tetragonal Ta4GeSi7 (P4mm)
functional: DFT-HSE06
ΔH_f: -0.41 eV per atom

monoclinic PdGeTe4 (P2/m)
functional: DFT (LDA)
V/N: 25.2 Å³ per atom

MgSnN2 (I-42d)
functional: DFT-PBEsol
calculated direct gap E_g,dir: 1.033 eV
experiment: MgSnN2 (alloy, Fm-3m): band gap = 2.3 eV

Y2Ni2Te (P-6m2), +2% biaxial strain in the (0001) plane
functional: v2-sregTM
density of states within about 0.2 eV of the Fermi energy: 1.159 states/eV per atom

tetragonal Hf3TiMo2Pt2 (I4mm)
functional: DFT-PBEsol
V/N: 17.1 Å³ per atom

tetragonal TiCo2Al2 (I4/mmm), under 6 GPa pressure
functional: MACE-MPA-0 (machine-learned potential)
remark: doubtful: it relaxed to a cell whose proportions differ from the given one's by over 8%
V/N: 13.0 Å³ per atom

rhombohedral Mg2Pb2SnS5 (R3m), ε_[0001] = +1.2%, uniaxial
functional: DFT-r2SCAN
lattice parameter along the a axis: 3.950 Å
unit-cell parameter c: 50.45 Å
mass density: 5.422 g/cm3
average distance from each atom to its closest neighbor: 2.775 Å
shortest bond length from Sn to its first coordination sphere: 2.877 Å
maximum distance from Sn to its first-shell neighbors: 2.916 Å

BaScGeF (P4/nmm), +2% biaxial strain in the (110) plane
functional: WC
strain energy per atom: 4.567 meV atom⁻¹
mean biaxial stress (tension positive): 1.545 GPa

hexagonal Lu2In (P63/mmc)
functional: SevenNet-l3i5 (machine-learned potential)
softest optical mode frequency at q = 0 (negative if unstable): 37.75 cm^-1

ScSi2NbO8 (I-4m2)
functional: DFT-r2SCAN
θ_D from elastic constants: 783.2 K

tetragonal Ba2AuSb (P4/mmm)
functional: DFT-r2SCAN
V/N: 35.4 Å³ per atom

Al2S2ClBr (Cm), -1.2% biaxial strain in the (010) plane
functional: r2SCAN+D3(BJ)
strain energy per atom: 0.706 meV atom⁻¹
mean biaxial stress (tension positive): -0.395 GPa

trigonal BaCaZn2Si2 (P-3m1)
functional: HSEsol
density of states within about 0.2 eV of the Fermi energy: 0.132 states/eV per atom
Voigt–Reuss–Hill shear modulus: 43.35 GPa
Hill Young's modulus E_H: 102.7 GPa
elastic modulus C11: 141.3 GPa
elastic modulus C12: 22.18 GPa
elastic modulus C13: 31.44 GPa

ScPt2Ga (I-4m2)
functional: DFT-r2SCAN
mass density: 13.11 g/cm3
average distance from each atom to its closest neighbor: 2.752 Å
lattice parameter along the a axis: 3.891 Å
unit-cell parameter c: 8.445 Å
avg. NN distance at the Ga site (12 neighbors): 2.831 Å

Pd9AlSn2 (P-3m1)
functional: SCAN
density of states within about 0.4 eV of the Fermi energy: 0.600 states/eV per atom

hexagonal Mg3N2 (P63/mmc), (0001) biaxial strain, ε = -2.25%
functional: DFT (LDA)
softest optical mode frequency at q = 0 (negative if unstable): 137.4 cm^-1